Calculated properties

According to HSE06@PBE, ordered Ba$_{0.5}$Sr$_{0.5}$Hf$_{0.5}$Zr$_{0.5}$O$_3$ [P2/m, #10] has a computed band gap E$_g$ of 5.1 eV.

Experiment gives WSSe (R3m) an optical gap of 1.84 eV (film, 1 layer, photoluminescence band centre). According to LDA+SOC, a 2D slab of WSSe [R3m, #160] (2-layer slab) has a computed band gap E$_g$ of 0.9 eV.

In the lab, SnO2 (phase not stated) shows a band gap of 3.6 eV (bulk, approximate). At the HSE06 level, SnO$_2$ [P3$_1$21, #152] shows a computed band gap E$_g$ of 3.4 eV.

At the HSE06@PBE level, a (100)-oriented ordered Ba$_{0.5}$Sr$_{0.5}$F$_2$ surface [Pmn2$_1$, #31] (8.0-Å-thick slab) shows a computed band gap E$_g$ of 7.9 eV.

As measured, LaCoO3 (R-3c) has a band gap of 0.5 eV (perovskite, low-spin state, t2g to eg gap). According to LDA, rhombohedral perovskite LaCoO$_3$ has a computed band gap E$_g$ of 0.0 eV.

At the PW91 level, a 2D slab of ordered Sn$_{0.5}$Si$_{0.25}$Ge$_{0.25}$Se$_2$ shows a computed band gap E$_g$ of 0.2 eV.

According to LDA, a 2D slab of SnPtS$_2$Se$_2$ [Pm, #6] (3-layer slab) has a computed band gap E$_g$ of 0.5 eV.

According to HSE06@PBE, Rb$_3$AgAu$_2$C$_6$N$_6$ [P$\bar{1}$, #2] has a computed band gap E$_g$ of 4.4 eV.

Experiment gives bulk TlGaSe2 (monoclinic, C2/c) a band gap of 1.95 eV (indirect). At the PBEsol level, a (100)-oriented TlGaSe$_2$ surface [I4/mcm, #140] (7.8-Å-thick slab) shows a computed band gap E$_g$ of 0.8 eV.

When CsF (Fm-3m) is measured, the band gap is 10.0 eV. At the GLLB-SC level, rock-salt CsF [Fm-3m] shows a computed band gap E$_g$ of 10.6 eV.

At the LDA level, a 2D slab of ordered In$_{0.5}$Ga$_{0.5}$O [R3m, #160] (1L nanosheet) shows a computed band gap E$_g$ of 0.9 eV.

At the HSE06@PBE level, CdHfO$_3$ [Cm, #8] shows a computed band gap E$_g$ of 3.7 eV.

According to LDA, Cs$_4$Mg$_2$SbAsI$_2$ [P1, #1] has a computed band gap E$_g$ of 1.0 eV.

According to r²SCAN, the (110) surface of PdNiZn2 [Pmmm] (4.3 Å film) has a computed band gap E$_g$ of 0.0 eV.

At the PBE level, a (11$\bar{2}$0) thin film of Rh (roughly 8 Å in thickness, outermost Rh sites occupied by Mo) shows a computed band gap E$_g$ of 0.0 eV.

According to r2SCAN+D4, a sheet of In3Sb3SeS2Te6 has a computed band gap E$_g$ of 0.7 eV.

Measurements on LiNbO3 (R3c) find an optical gap of 3.8 eV (optical absorption). At the r²SCAN level, ferroelectric LiNbO$_3$ [R3c, #161] shows a computed band gap E$_g$ of 4.0 eV.

Measurements on bulk MgSiN2 (wurtzite-type superstructure, orthorhombic, Pna21) find a band gap of 5.6 eV (powder, X-ray absorption and emission spectroscopy). According to HSE06@PBE, a (010)-oriented beta-NaFeO2-type MgSiN$_2$ surface (13.0-Å-thick slab) has a computed band gap E$_g$ of 4.2 eV.

At the PBEsol level, a (0001)-oriented ordered Sn$_{0.5}$Ge$_{0.5}$ surface [R$\bar{3}$m, #166] (14.1 Å thick hydrogen-passivated film) shows a computed band gap E$_g$ of 0.0 eV.

According to HSE06@PBE, ordered Al$_{0.5}$In$_{0.5}$P$_{0.5}$As$_{0.5}$ [I2$_1$2$_1$2$_1$, #24] has a computed band gap E$_g$ of 2.0 eV.

Measurements on bulk InN (P63mc) find a band gap of 0.69 eV. At the r²SCAN level, a (10$\bar{1}$0)-oriented wurtzite InN surface [P6$_3$mc, #186] (6.2-Å-thick slab) shows a computed band gap E$_g$ of 0.8 eV.

According to HSE06, a (11$\bar{2}$0)-oriented ordered Hg$_{0.5}$Cd$_{0.5}$S$_{0.5}$Te$_{0.5}$ surface [P3m1, #156] (8.7-Å-thick slab) has a computed band gap E$_g$ of 1.9 eV.

In the lab, CdS (P63mc) shows a band gap of 2.42 eV (wurtzite, at Γ). According to HSE06@PBE, hexagonal CdS has a computed band gap E$_g$ of 2.0 eV.

At the r2SCAN+D4 level, a 2D slab of BiSbTe$_3$ [R3m, #160] (2-layer slab) shows a computed band gap E$_g$ of 0.6 eV.